Crystal, Symmetry, Functional, Result, measured
Cs2Sn2O3, "I-4m2, tetragonal", HSE06, calculated Eg (direct) 2.49 eV, -
chalcopyrite CuAlTe2, -, HSE06, calculated Eg (direct) 2.27 eV, band gap 2.06 eV
Na3BO3, "P2_1/c, monoclinic", HSE06, calculated Eg (direct) 5.31 eV, -
Ca3CrN3H, "P6_3/m, hexagonal", r²SCAN+rVV10, calculated Eg (direct) 1.81 eV, -
BaPbSi2O6, "P2_1, monoclinic", HSE06, calculated Eg (direct) 4.88 eV, -
KTaO3, "Pm-3m, cubic", HSE06, calculated Eg (direct) 4.25 eV, "smallest direct gap 4.15 eV (295 K, spectroscopic ellipsometry)"
Zn2BeS3, "Imm2, orthorhombic", HSE06, calculated Eg (direct) 4.19 eV, -
La3AsS3, "Pnma, orthorhombic", HSE06, calculated Eg (direct) 0.91 eV, -
Cs2Mg2(SO4)3, P63, HSE06, calculated Eg (direct) 7.18 eV, -
CdBeF4, I41/amd, HSE06, calculated Eg (direct) 7.39 eV, -
ordered Na0.25Li0.75Cl, "Pm-3m, cubic", HSE06, calculated Eg (direct) 7.30 eV, -
CsLuO2, P63/mmc, r²SCAN+rVV10, calculated Eg (direct) 3.34 eV, -
tetragonal CsPb2Br5, "I4/mcm, tetragonal", HSE06, calculated Eg (direct) 4.11 eV, -
Na2SrGeO4, P-421c, HSE06, calculated Eg (direct) 5.17 eV, -
PdSnF8, C2, HSE06, calculated Eg (direct) 3.16 eV, -
zuktamrurite (FeP2), -, r2SCAN, calculated Eg (direct) 0.90 eV, -
wurtzite BeTe, -, HSE06, calculated Eg (direct) 3.55 eV; volumetric mass density 5.08 g/cm³; E_hull (compound itself excluded from the hull) 6 meV per atom, "BeTe (zinc blende, F-43m): smallest direct gap 4.1 eV (300 K, optical reflection); BeTe (zincblende, F-43m): density 5.09 g/cm³ (calculated (X-ray) density)"
PbB2TeO6, "R-3, rhombohedral", HSE06, calculated Eg (direct) 3.86 eV, -
AgCuZnCl4, "Pc, monoclinic", PBEsol, calculated Eg (direct) 1.34 eV, -
YOF, "P-3m1, trigonal", HSE06, calculated Eg (direct) 6.63 eV, YOF (R-3m): band gap 7.2 eV (powder)
CsLi2H3, "Cmcm, orthorhombic", HSE06, calculated Eg (direct) 4.60 eV, -
Ra2SrTeO6, "Fm-3m, cubic", HSE06, calculated Eg (direct) 4.97 eV, -
CsPb2AlTe4, "I-42m, tetragonal", HSE06, calculated Eg (direct) 1.28 eV, -
FrSbO3, "Fd-3m, cubic", HSE06+D3, calculated Eg (direct) 1.42 eV; volumetric mass density 8.25 g/cm³; E_hull (compound itself excluded from the hull) 153 meV per atom, -